{"formula": "tetragonal lithium tetraborate (Li2B4O7)", "sg": "I41cd", "experiment": "size of the birefringence = 0.055 (at 1014 nm), refractive index = 1.6325 (single crystal, at 365.015 nm, in the basal plane, 298 K)", "xc": "r2SCAN, of the electrons alone, at long wavelengths", "birefringence δ": 0.055, "optical index n": 1.599}
{"formula": "rhombohedral BeBC3N3", "sg": "R3m", "xc": "DFT (r2SCAN)", "static k value": 4}
{"formula": "cubic HfOs", "sg": "Pm-3m", "xc": "DFT-PBEsol", "ρph(300 K) along the highest-conductivity axis, with SOC [μΩ·cm]": 4.10, "maximum-to-minimum directional resistivity ratio including the spin-orbit interaction": 1, "electrical resistivity due to phonon scattering at 77 K in the Ziman approximation, with spin-orbit interaction [μΩ·cm]": 0.61, "temperature coefficient of the phonon-limited resistivity at 300 K with spin-orbit coupling [% per K]": 0.36, "Drude relaxation time at 300 K with spin-orbit coupling [fs]": 67.2, "PBEsol+SOC intraband plasma frequency [eV]": 4.21}
{"formula": "La2MgO4", "sg": "P42/ncm", "xc": "hybrid DFT (HSE06)", "theoretical Eg [eV]": 4.6}
{"formula": "rhombohedral Ca3Hg4Po", "sg": "R-3m", "xc": "DFT-PBEsol", "volume per atom [A^3/atom]": 27}
{"formula": "orthorhombic BaSnS3", "sg": "Pnma", "experiment": "BaSnS3 (monoclinic): density = 4.14 g/cm³ (experimental)", "xc": "HSE06+D3", "theoretical minimum direct energy gap [eV]": 1.97, "density [g/cm³]": 5.00, "energy relative to competing phases [meV per atom]": -31}
{"formula": "monoclinic Na2TiO2S", "sg": "C2/c", "xc": "hybrid DFT (HSE06)", "theoretical Eg [eV]": 3.9}
{"formula": "B2 PdBe", "experiment": "volume = 11.13 Å³/atom (diffraction)", "xc": "DFT-PBE", "volume per atom [A^3/atom]": 11}
{"formula": "rhombohedral AlPaWO7", "sg": "R3m", "xc": "DFT (r2SCAN)", "ΔHf [eV/atom]": -3.0}
{"formula": "LiAlPo2", "sg": "P-4m2", "xc": "r2SCAN+rVV10", "magnetic moment per atom [μB/atom]": 0.0}
{"formula": "orthorhombic tin(II) chloride fluoride (SnClF)", "sg": "P212121", "xc": "r2SCAN+rVV10", "theoretical minimum direct energy gap [eV]": 3.58}
{"formula": "tetragonal Pa2GaSb3", "sg": "P-4m2", "xc": "r2SCAN+rVV10", "density [g/cm³]": 9.64, "energy relative to competing phases [meV per atom]": 7, "E_coh [eV/atom]": 4.77, "density of states at the Fermi level [per eV per atom]": 0.53}